| compound | space group | case | method | remark | result | experiment |
|---|---|---|---|---|---|---|
| VAgLiKTe<sub>4</sub> | I-4, #82 | - | r2SCAN+SOC | - | enthalpy of formation -0.56 eV/atom | - |
| WSnCu<sub>6</sub>Se<sub>8</sub> | F-43m, #216 | - | GGA-PBEsol | - | G<sub>H</sub> 21.33 GPa; VRH Young's modulus 56.70 GPa; stiffness matrix element C11 74.88 GPa; stiffness matrix element C12 45.34 GPa; stiffness matrix element C44 27.30 GPa; isotropic Poisson ratio (VRH) 0.329 | - |
| Sn2GeSi | C2 | +2.4% uniaxial strain along [100], other dimensions held | r²SCAN | - | density of electronic states g(E) within roughly 0.2 eV on either side of the Fermi level 0.011 states/eV per atom; elastic strain energy 5.623 meV per atom; σ (uniaxial, tension positive) 2.634 GPa | - |
| AgMgCsS<sub>2</sub> | Cmme, #67 | - | GGA-PBEsol | doubtful | hole eff. mass (directional harmonic avg.) 0.571 m₀ | - |
| SnMg<sub>2</sub>GeO<sub>6</sub> | C2/m, #12 | - | SCAN+rVV10 | - | CBM effective mass 0.29 m₀ | - |
| AlAgZr<sub>2</sub> | P4/mmm, #123 | - | HSE | - | stiffness matrix element C13 93.93 GPa; stiffness matrix element C33 150.9 GPa; stiffness matrix element C44 77.72 GPa; isotropic Poisson ratio (VRH) 0.339; v<sub>L</sub> (polycrystal) 4.870 km s⁻¹; shear sound speed (polycrystalline) 2.404 km s⁻¹ | - |
| Mg<sub>2</sub>FeH<sub>6</sub> (dimagnesium iron hexahydride) | Fm-3m, #225 | pressurized to 20 GPa | LDA | - | calculated electronic band gap 1.87 eV | - |
| CdMgBaGe<sub>2</sub> | F222, #22 | - | PBEsol+D3 | - | density of electronic states g(E) within roughly 0.4 eV on either side of the Fermi level 0.362 states/eV per atom | - |
| KGaO<sub>2</sub> (potassium metagallate) | I-42d, #122 | - | GGA-PBEsol | - | average volume per atom 15.0 A^3/atom | KGaO2 (Pbca): volume = 15.07 Å³/atom (diffraction) |
| Au<sub>4</sub>Sr<sub>4</sub>As<sub>3</sub>P | Imm2, #44 | - | GGA-PBEsol | - | average volume per atom 24.9 A^3/atom | - |
| MgAg3 | Pmmm | - | GGA-PBEsol | - | min. optical phonon freq. at Γ (imag. as negative) 85.81 1/cm; dimensionless electron–phonon coupling λ<sub>el</sub>-ph 0.187; electronic MFP λ<sub>e</sub> (T = 300 K) 29.07 nm | - |
| Cu2SnBr6 | R-3 | - | LDA | - | average volume per atom 25.5 A^3/atom | - |
| CsAlO2 | I41/amd | - | r²SCAN | - | enthalpy of formation -2.82 eV/atom | - |
| NiMoGe | P-6m2, #187 | - | SevenNet-0 (machine-learned potential) | - | min. optical phonon freq. at Γ (imag. as negative) -78.81 1/cm | - |
| Zn<sub>4</sub>NiLa | P-6m2, #187 | - | GGA-PBEsol | - | (ρλ)_c 11.07 10⁻¹⁶ Ω m² | - |
| CdZn2S3 | P3m1 | +0.8% biaxial strain in the (11-20) plane | LDA | - | hole eff. mass (directional harmonic avg.) 0.415 m₀; elastic strain energy 1.077 meV per atom; average in-plane normal stress (+ tensile, − compressive) 1.067 GPa | - |
| Bi<sub>3</sub>Cu<sub>4</sub>Ag<sub>4</sub>Sb | P-43m, #215 | - | MACE-MPA-0 (machine-learned potential) | - | enthalpy of formation 0.10 eV/atom | - |
| GdZn2Al2 | I4/mmm | - | WC | - | density of electronic states g(E) within roughly 0.2 eV on either side of the Fermi level 0.298 states/eV per atom; spin polarization near the Fermi level -25.83 %; largest atomic spin magnetic moment 6.977 Bohr magnetons | - |
| Al<sub>3</sub>PdTi<sub>2</sub> | R-3m, #166 | in the unit cell of Zr<sub>2</sub>PdAl<sub>3</sub> | r²SCAN | without LO-TO splitting | ω<sub>max</sub>(Γ) 453 1/cm | - |
| Mg3CdTe2S2 | Cmm2 | - | PET-MAD-S 1.6 (machine-learned potential) | - | G<sub>H</sub> 16.03 GPa; VRH Young's modulus 43.07 GPa; largest normal-mode wavenumber at the simulation cell's Brillouin-zone center 310.5 1/cm; mixing enthalpy with respect to P-43m Mg<sub>3</sub>CdTe<sub>4</sub> and P-43m Mg<sub>3</sub>CdS<sub>4</sub> 47.07 meV per atom; isotropic Poisson ratio (VRH) 0.343; v<sub>L</sub> (polycrystal) 4.258 km s⁻¹ | - |
| Ca<sub>2</sub>LiNS | P4/mmm, #123 | - | PET-OMat-S (machine-learned potential) | - | G<sub>H</sub> 52.71 GPa; VRH Young's modulus 123.8 GPa; stiffness matrix element C11 151.1 GPa; stiffness matrix element C12 32.80 GPa; stiffness matrix element C13 8.06 GPa; stiffness matrix element C33 170.3 GPa | - |
| PtCoO2 | R-3m | +3% biaxial strain in the (10-10) plane | PET-OMat-S (machine-learned potential) | - | average volume per atom 10.9 A^3/atom | - |
| SbNbO<sub>4</sub> | Cmc2<sub>1</sub>, #36 | (001)-plane biaxial strain: -1.6% | r²SCAN | - | min. optical phonon freq. at Γ (imag. as negative) 70.06 1/cm | - |
| CuAgLa<sub>2</sub>Si<sub>2</sub> | P-6m2, #187 | - | HSEsol+SOC | - | density of electronic states g(E) within roughly 0.2 eV on either side of the Fermi level 0.213 states/eV per atom | - |